- Y5ScAs3Te3 [Cm, no. 8]: WC (remark: doubtful: it includes the strain energy of another functional's geometry) formation enthalpy -1.6 eV per atom
- Mo3VSe5Te3 [Pm, no. 6]: DFT-LDA (remark: doubtful: it includes the strain energy of another functional's geometry) formation enthalpy -0.5 eV per atom
- La3Cu [Pnma, no. 62]: r²SCAN+SOC (remark: doubtful: it includes the strain energy of another functional's geometry) formation enthalpy -0.1 eV per atom
- HfSnO4 [P2/c, no. 13]: r2SCAN meta-GGA formation enthalpy -2.8 eV per atom
- Cu2Ga2TeS3 [C2, no. 5]: DFT (PBEsol) formation enthalpy -0.5 eV per atom
- Rb2CdZn2O4 [C2/m, no. 12]: HSE06 hybrid DFT formation enthalpy -1.3 eV per atom
- Mg3Ta2TiOs6 [Cmmm]: PET-MAD-S 1.6 (machine-learned potential) formation enthalpy -0.3 eV per atom
- Hf2ZrVN4 [R3m, no. 160]: HSE06 hybrid DFT (remark: doubtful: it includes the strain energy of another functional's geometry) formation enthalpy -1.6 eV per atom
- CaMgLa4Se3S3 [P2/m, no. 10]: r²SCAN+rVV10 (remark: doubtful: it includes the strain energy of another functional's geometry) formation enthalpy -2.2 eV per atom
- BaPt2Al2 [I4/mmm, no. 139]: OFR2 (remark: doubtful: it includes the strain energy of another functional's geometry) formation enthalpy -0.9 eV per atom
- Ta2NbW3 [Cmmm, no. 65]: HSE06 hybrid DFT (remark: doubtful: it includes the strain energy of another functional's geometry) formation enthalpy -0.1 eV per atom
- Ru3Co2Cu [Amm2]: HSE06 hybrid DFT (remark: doubtful: it includes the strain energy of another functional's geometry) formation enthalpy 0.2 eV per atom
- Ni2CuIn2 [P-3m1]: r2SCAN meta-GGA formation enthalpy -0.1 eV per atom
- Bi2Te2Se [Cm, no. 8]: r²SCAN+D3(BJ) formation enthalpy -0.3 eV per atom; vs lab value: Bi2Te2Se (R-3m): formation enthalpy = -101.6 kJ/mol (powder, 298 K, EMF of concentration cells)
- SrAg2GaGe [I4mm, no. 107]: r2SCAN meta-GGA (remark: doubtful: it includes the strain energy of another functional's geometry) formation enthalpy -0.4 eV per atom
- Li4HfTi3Rh4Pb4 [P-43m]: DFT (PBEsol) formation enthalpy -0.4 eV per atom
- Ba2Pd4As2BiSb [Cmcm, no. 63]: MS-PBEl (remark: doubtful: it includes the strain energy of another functional's geometry) formation enthalpy -0.8 eV per atom
- GeSi3C [R-3m, no. 166]: r²SCAN+SOC (remark: doubtful: it includes the strain energy of another functional's geometry) formation enthalpy 0.4 eV per atom
- Y3Au5 [P-62m, no. 189]: r2SCAN meta-GGA formation enthalpy -0.9 eV per atom
- Ti6CuTeSe [P-6, no. 174]: r2SCAN meta-GGA formation enthalpy -0.5 eV per atom
- K2AgNiBr6 [R-3, no. 148]: SevenNet-0 (machine-learned potential) formation enthalpy -1.0 eV per atom
- Ni12ZnGe3 [Im-3m, no. 229]: BEEF-vdW (remark: doubtful: it includes the strain energy of another functional's geometry) formation enthalpy -0.2 eV per atom
- GaAl3PSb3 [R3m, no. 160]: DFT-LDA (remark: doubtful: it includes the strain energy of another functional's geometry) formation enthalpy -0.2 eV per atom
- Ag2HgSiSeTe3 [Cm, no. 8]: PET-OMat-S (machine-learned potential) formation enthalpy -0.1 eV per atom
- In2GaAsSb2 [I-4m2, no. 119]: r2SCAN meta-GGA formation enthalpy -0.3 eV per atom
- Mg3Y3PtCu2 [P-62m, no. 189]: r2SCAN meta-GGA formation enthalpy -0.5 eV per atom
- PtCuAl [P-3m1, no. 164]: MACE-MPA-0 (machine-learned potential) formation enthalpy -0.6 eV per atom
- Ta3W4N7 [P-6m2, no. 187]: DFT (PBEsol) formation enthalpy -0.7 eV per atom
- Zr6RuTeSe [P-6, no. 174]: PET-OMat-S (machine-learned potential) formation enthalpy -0.6 eV per atom
- USeO5 [P21/m], sheet, 1 layer: r²SCAN+D4 (remark: doubtful: it includes the strain energy of another functional's geometry) formation enthalpy -2.2 eV per atom
- ordered P2Se1.5S1.5 [P2_1, no. 4]: r²SCAN+D3(BJ) formation enthalpy -0.2 eV per atom
- Nb2Ni2GeSi [Pmc2_1, no. 26]: r²SCAN+rVV10 formation enthalpy -0.7 eV per atom